* ZnVAlO4 (space group No. 74): r2SCAN meta-GGA magnetic moment 0.29 μB per atom
* Pt7Ni2 (space group No. 162), +0.8% biaxial strain in the (11-20) plane: EV93 magnetic moment 0.43 μB per atom
* CsVS2 (space group C2/c), on the lattice of CsVSe2: HSE06 hybrid DFT magnetic moment 0.50 μB per atom
* Ba2IrNiO6 (space group No. 225), +1% biaxial strain in the (001) plane: DFT-LDA magnetic moment 0.44 μB per atom
* TiAgAu (space group No. 107): LDA+SOC magnetic moment 0.06 μB per atom
* ferroferric oxide (space group No. 227), at 5 GPa: DFT-LDA magnetic moment 0.86 μB per atom; vs measured: Fe3O4 (spinel, Fd-3m) at ambient pressure: saturation moment per atom 0.6 μB (from saturation magnetisation)
* MnFe2Ni (space group No. 139), +1% biaxial strain in the (001) plane: r2SCAN-L magnetic moment 1.31 μB per atom
* MnIr3 (space group P4/mmm), +2.25% biaxial strain in the (110) plane, other dimensions held: r2SCAN meta-GGA (remark: not the ground state) magnetic moment 0.00 μB per atom
* Rb2MoOBr5 (space group I4mm), on the lattice of Cs2MoOBr5: r2SCAN meta-GGA magnetic moment 0.11 μB per atom
* CsNaMnTe2 (space group I-4m2): r2SCAN+rVV10 magnetic moment 1.00 μB per atom
* PbRuTeO6 (space group No. 149), -2% biaxial strain in the (0001) plane: SOGGA magnetic moment 0.22 μB per atom
* Ta2Al3Co3 (space group C222): LAK (remark: doubtful) magnetic moment 0.47 μB per atom
* RbFeSe2 (space group C2/c): DFT-LDA magnetic moment 0.00 μB per atom
* Cu2Sb-type manganese aluminum germanide (space group No. 129), +1% biaxial strain in the (110) plane: HSE06 hybrid DFT magnetic moment 1.20 μB per atom; vs measured: MnAlGe (P4/nmm): net moment 0.567 μB/atom (extrapolated to 0 K, by magnetisation measurements, on a single crystal)
* CaInMnF6 (space group No. 149): DFT-LDA magnetic moment 0.44 μB per atom
* Cr2NiPtN (space group No. 123): BEEF-vdW magnetic moment 0.85 μB per atom
* TiFeNiAl (space group No. 216), +4.5% biaxial strain in the (001) plane, other dimensions held: r2SCAN meta-GGA (remark: doubtful) magnetic moment 0.25 μB per atom
* B2 NiMn (space group Pm-3m): mBEEF magnetic moment 2.44 μB per atom
* MgNiO2 (space group No. 123): HSE12s magnetic moment 0.50 μB per atom
* FeTe5 (space group No. 12): r2SCAN meta-GGA (remark: doubtful) magnetic moment 0.00 μB per atom
* CrSbF6 (space group No. 148), +3% shear strain between [1-100] and [0001]: DD-r2SCANH magnetic moment 0.38 μB per atom
* Ba2SrRuS6 (space group R-3): PBEsol+SOC (remark: not the ground state) magnetic moment 0.27 μB per atom
* ZrTiV2S8 (space group No. 12): r2SCAN+D3(BJ) magnetic moment 0.17 μB per atom
* ScCo2Al (space group No. 225), on the lattice of ScCo2Sn: r2SCAN meta-GGA magnetic moment 0.01 μB per atom